At the HSE level, triclinic Fe3As2O8 [P-1] (+1% equibiaxial strain in (001)) shows a calculated band gap of 2.33 eV.
At the GGA-PBEsol level, tetragonal SnCd3SSe3 [I4mm] (at the lattice parameters of SnGe3SSe3) shows a calculated band gap of 0.00 eV.
According to DD-RSH-CAM, rhombohedral Na4CdAs2 [R-3m] (-1.2% equibiaxial strain in (0001)) has a calculated band gap of 1.38 eV.
At the r²SCAN+D3(BJ) level, ScSb3Se4Te2 [Cm] (-3% uniaxial strain along [010]) shows a calculated band gap of 0.62 eV.
According to GGA-PBEsol, La4PS7 [P-4m2] has a calculated band gap of 0.00 eV.
At the r²SCAN level, trigonal Cs2ReF6 [P-3m1] shows a calculated band gap of 2.62 eV.
At the r²SCAN level, tetragonal MgAl2Se4 [I-42m] shows a calculated band gap of 2.69 eV.
According to HSE, tetragonal LaAu2Li2 [I4/mmm] ((001) biaxial strain, ε_∥ = +1.6%, ε_⊥ = 0) has a calculated band gap of 0.00 eV.
At the HSE level, Ba3In2O6 [I4/mmm] (-2.4% biaxial strain in the (001) plane, other dimensions held) shows a calculated band gap of 2.26 eV. In experiments on unstrained Ba3In2O6 (tetragonal, I4/mmm), the band gap is 2.8 eV (powder).
At the r²SCAN level, tetragonal Y6In3O2 [I4/mmm] (+1.6% equibiaxial strain in (001)) shows a calculated band gap of 0.00 eV.
According to GGA-PBEsol, Mn2CoAl3 [P4/mmm] (-3% biaxial strain in the (001) plane) has a calculated band gap of 0.00 eV.
At the optB88-vdW level, C6H5ClN2 [P-1] shows a calculated band gap of 2.23 eV.
According to r²SCAN, tetragonal In2GaPBi2 [I-4m2] ([001], [110] shear strain component = +3.6%) has a calculated band gap of 0.00 eV.
According to HSE, tetragonal HfCr4In3 [P4/mmm] (remark: doubtful: it relaxed to a cell whose proportions differ from the given one's by over 8%) has a calculated band gap of 0.00 eV.
According to GGA-PBEsol, monoclinic HfTaW2C4 [C2/m] has a calculated band gap of 0.00 eV.
According to TPSSh, monoclinic C6F6 [P21/c] has a calculated band gap of 4.39 eV. Experimentally, C6F6 (fluorographene) has an optical gap of 3.1 eV (fluorinated graphene paper, approximate, optical transmission).
According to HSE, Pb2ZrTiN4 [P4mm] (on the lattice of Ba2ZrTiN4) has a calculated band gap of 1.04 eV.
At the RS-DDH level, orthorhombic K2TlBr3 [Immm] shows a calculated band gap of 5.51 eV.
According to HSE12s, triclinic MgAgInSe2S [P1] has a calculated band gap of 1.25 eV.
According to LDA, tetragonal Fe2C [I4/mcm] (pressurized to 8 GPa) has a calculated band gap of 0.00 eV.
At the r²SCAN level, tetragonal CoPtNi2 [I-4m2] shows a calculated band gap of 0.00 eV.
At the r²SCAN level, tetragonal SiPd2 [I4/mmm] ([100], [001] shear strain component = +3.38%) shows a calculated band gap of 0.00 eV. As measured, unstrained SiPd2 (P-62m) has a band gap of 0 eV (a metal, no gap).
At the HSE level, trigonal Rh2Pt7 [P-31m] shows a calculated band gap of 0.00 eV.
At the r²SCAN+rVV10 level, monoclinic Zn4SbP3Cl4 [Cm] shows a calculated band gap of 0.87 eV.